How well do first-principles methods describe YFe2Ge2 (I4/mmm)?

Lattice constant c: calculated: DFT-r2SCAN 10.87 Å; DFT-PBEsol 9.941 Å | expt.: 10.43 Å (polycrystal, powder X-ray diffraction); 10.463 Å (ThCr2Si2-type tetragonal, X-ray powder diffraction refinement)
Lattice constant a: calculated: DFT-PBEsol 3.945 Å; DFT-r2SCAN 3.919 Å | expt.: 3.968 Å (ThCr2Si2-type tetragonal, X-ray powder diffraction refinement); 3.966 Å (polycrystal, powder X-ray diffraction)
Band gap: calculated: MVS 0.00 eV; r2SCAN+SOC 0.00 eV; DFT-r2SCAN 0.00 eV; MGGAC 0.00 eV; v2-sregTM 0.00 eV; revTPSS 0.00 eV; DFT (LDA) 0.00 eV; DFT-PBE 0.00 eV; PBEsol+SOC 0.00 eV; LDA (VWN) 0.00 eV; HISS 0.00 eV; PBEsol+DMFT 0.00 eV; DFT-PBEsol 0.00 eV; DFT-HSE06 0.00 eV | expt.: 0 eV (ThCr2Si2 type, a metal, no gap)